First-principles data

At the r2SCAN+rVV10 level, HfNbSe₂Te₂ (C2/m, monoclinic) shows a density of states within about 0.2 eV of the Fermi energy of 0.467 states/eV per atom.
According to PBEsol, NbCr₃CN₃ (P3m1, trigonal) has a density of states within about 0.2 eV of the Fermi energy of 0.428 states/eV per atom.
At the LDA level, sodium iron trifluoride (Cmcm, orthorhombic) (under uniaxial strain of -1% in the [010] direction) shows a density of states within about 0.2 eV of the Fermi energy of 0.730 states/eV per atom, a spin polarization ratio near the Fermi energy of -100 %, a largest single-site spin moment (m_max) of 3.592 μB, an energy difference ΔE with respect to the unstrained lattice of 0.383 meV atom⁻¹ and a uniaxial stress (tension positive) of -0.656 GPa. Experiment gives unstrained NaFeF3 (Pnma) an ordered moment of 4.246 μB (for Fe, 2 K, neutron powder diffraction).
At the r2SCAN level, Ti (P6/mmm) (remark: doubtful: the average over energy may be far from the value at the Fermi level itself, and can even change the other way) shows a density of states within about 0.2 eV of the Fermi energy of 0.841 states/eV per atom.
At the r2SCAN level, Na2LiNiH6 (Fm-3m) (at 3 GPa) shows a density of states within about 0.2 eV of the Fermi energy of 0.251 states/eV per atom.
At the PBEsol level, GeSi₆C (Amm2, orthorhombic) (under uniaxial strain of -1.5% in the [001] direction) shows a density of states within about 0.2 eV of the Fermi energy of 0.135 states/eV per atom, an energy difference ΔE with respect to the unstrained lattice of 1.255 meV atom⁻¹ and a uniaxial stress (tension positive) of -1.401 GPa.
According to r2SCAN, chromium monoxide (P4₂/mmc, tetragonal) (in the unit cell of CuO) has a density of states within about 0.2 eV of the Fermi energy of 0.256 states/eV per atom, an average Fermi velocity of 5.122 10⁵ m/s, a spin polarization ratio near the Fermi energy of -12.22 % and a largest single-site spin moment (m_max) of 3.170 μB.
At the HSE06 level, indium bismuthide (P4/nmm, tetragonal) (+1.6% (110) biaxial strain) (remark: doubtful: the k-mesh, or the interpolation on it, may be too coarse) shows a density of states within about 0.2 eV of the Fermi energy of 0.118 states/eV per atom.
According to vdW-DF-cx, SrWAs₃ (C2/m, monoclinic) has a density of states within about 0.2 eV of the Fermi energy of 0.429 states/eV per atom.
At the BEEF-vdW level, CoPtNi3Al3 (Amm2) (+0.5% biaxial strain in the (010) plane) shows a density of states within about 0.2 eV of the Fermi energy of 0.619 states/eV per atom.
At the PBEsol level, ZnInPO (Pmc2₁, orthorhombic) shows a density of states within about 0.2 eV of the Fermi energy of 0.081 states/eV per atom.
According to r2SCAN, Hf₄InC₂Sb (P6̄m2, hexagonal) (at a pressure of 5 GPa) (remark: doubtful: the average over energy may be far from the value at the Fermi level itself, and can even change the other way) has a density of states within about 0.2 eV of the Fermi energy of 0.315 states/eV per atom.
According to PBEsol, Cd₃HgTe₄ (Pm3̄m, cubic) has a density of states within about 0.2 eV of the Fermi energy of 0.459 states/eV per atom.
At the PBEsol level, Co₃BSn (Pm3̄m, cubic) (applied [001]–[110] shear of +1.5%) shows a density of states within about 0.2 eV of the Fermi energy of 0.671 states/eV per atom, an energy difference ΔE with respect to the unstrained lattice of 0.552 meV atom⁻¹ and a shear stress σs of 1.059 GPa.
At the vdW-DF3-opt2 level, ditantalum boride (I4/mcm, tetragonal) shows a density of states within about 0.2 eV of the Fermi energy of 0.465 states/eV per atom.
According to LDA, Y2RePt3Si4 (P-4m2) (+4.5% biaxial strain in the (001) plane, other dimensions held) has a density of states within about 0.2 eV of the Fermi energy of 0.394 states/eV per atom.
According to EV93, WCu₅ (Amm2, orthorhombic) (-4.5% biaxial (100) strain at constant perpendicular cell length) has a density of states within about 0.2 eV of the Fermi energy of 0.491 states/eV per atom.
According to vdW-DF3-opt1, Sc₄BiSe₃ (Pmmm, orthorhombic) has a density of states within about 0.2 eV of the Fermi energy of 0.597 states/eV per atom.
According to PBEsol, Hf2PtSi2 (Immm) has a density of states within about 0.2 eV of the Fermi energy of 0.496 states/eV per atom, a Hill-averaged shear modulus GH of 104.2 GPa, a Hill Young's modulus EH of 264.0 GPa, a Poisson's ratio (Hill) of 0.266, an aggregate compressional wave velocity VP of 5.122 km/s and a polycrystalline transverse sound velocity of 2.892 km/s.
At the vdW-DF-cx level, BaMn₂Pb₂ (I4/mmm, tetragonal) (in the unit cell of BaMn₂Sn₂) shows a density of states within about 0.2 eV of the Fermi energy of 0.372 states/eV per atom and a largest single-site spin moment (m_max) of 3.498 μB.
At the HISS level, TiWCo₃ (Cc, monoclinic) shows a density of states within about 0.2 eV of the Fermi energy of 0.516 states/eV per atom.
At the HSE06 level, NbCu (P4/nmm, tetragonal) shows a density of states within about 0.2 eV of the Fermi energy of 0.657 states/eV per atom and an average Fermi velocity of 4.566 10⁵ m/s.
According to optB86b-vdW, TaNi₆Sb (P4/mmm, tetragonal) has a density of states within about 0.2 eV of the Fermi energy of 0.745 states/eV per atom.
At the MGGAC level, CrCo₂PdN (P4/mmm, tetragonal) shows a density of states within about 0.2 eV of the Fermi energy of 0.666 states/eV per atom, a spin polarization ratio near the Fermi energy of -0.57 % and a largest single-site spin moment (m_max) of 2.893 μB.
According to r2SCAN, MgTaRh₂ (P4/mmm, tetragonal) (remark: doubtful: it relaxed to a cell whose proportions differ from the given one's by over 8%) has a density of states within about 0.2 eV of the Fermi energy of 0.739 states/eV per atom and an average Fermi velocity of 3.474 10⁵ m/s.
According to r2SCAN, Ni₂Au₂In₅Bi (P3m1, trigonal) (remark: doubtful) has a density of states within about 0.2 eV of the Fermi energy of 0.466 states/eV per atom.
According to PBEsol, Fe₆CN₂ (P3̄1m, trigonal) has a density of states within about 0.2 eV of the Fermi energy of 0.989 states/eV per atom, a spin polarization ratio near the Fermi energy of -50.34 %, a Hill-averaged shear modulus GH of 91.48 GPa, a Hill Young's modulus EH of 246.2 GPa, an elastic stiffness coefficient c11 of 363.0 GPa and an elastic stiffness coefficient c12 of 171.9 GPa.
At the vdW-DF level, Mg4ZnTe5 (R-3m) shows a density of states within about 0.2 eV of the Fermi energy of 0.199 states/eV per atom.
According to HSE06, HfTiPd₂Ge₄ (P4mm, tetragonal) has a density of states within about 0.2 eV of the Fermi energy of 0.437 states/eV per atom, a Hill-averaged shear modulus GH of 67.63 GPa, a Hill Young's modulus EH of 173.4 GPa, an elastic stiffness coefficient c11 of 206.2 GPa, an elastic stiffness coefficient c12 of 111.3 GPa and an elastic stiffness coefficient c13 of 89.23 GPa.
At the HSE06 level, ScZr₂Cu₃Al₃ (Amm2, orthorhombic) shows a density of states within about 0.2 eV of the Fermi energy of 0.419 states/eV per atom.
According to revTPSS, β-tin (I4₁/amd, tetragonal) (applied [110]–[001] shear of +6.75%) has a density of states within about 0.2 eV of the Fermi energy of 0.475 states/eV per atom, an average Fermi velocity of 12.72 10⁵ m/s, an energy difference ΔE with respect to the unstrained lattice of 7.652 meV atom⁻¹ and a shear stress σs of 1.390 GPa.
At the MS-B86bl level, iridium monosilicide (Pmmn, orthorhombic) shows a density of states within about 0.2 eV of the Fermi energy of 0.431 states/eV per atom and an average Fermi velocity of 5.302 10⁵ m/s.